First-principles data

Formula	Symmetry	System	Functional	Remark	Top optical phonon [cm⁻¹]	measured
Be4Te3Se	No. 38	+2% (010) biaxial strain	PBEsol	without LO-TO splitting	512	-
Ge3Sn6C	No. 160	-	r²SCAN	without LO-TO splitting	532	-
lithium strontium arsenide LiSrAs	No. 129	constrained to the LiSrP lattice	PBEsol	without LO-TO splitting	424	-
Cd6S2SeTe3	No. 156	-	r²SCAN	without LO-TO splitting	282	-
HgAg2Br2I2	No. 1	(010) biaxial strain, ε∥ = +1.5%, ε⊥ = 0	PBEsol	without LO-TO splitting	143	-
Cu2ScYO2Te2	No. 99	-	r²SCAN+D3(BJ)-ATM	without LO-TO splitting	510	-
SO2	No. 4	at a pressure of 6 GPa	HSE06+D3	without LO-TO splitting	1330	SO2 (Aea2) at ambient pressure: highest zone-centre phonon 1322 cm⁻¹ (infrared absorption)
hafnium platinum selenide Hf2PtSe6	No. 148	constrained to the Hf2ZrSe6 lattice	rVV10	without LO-TO splitting	198	-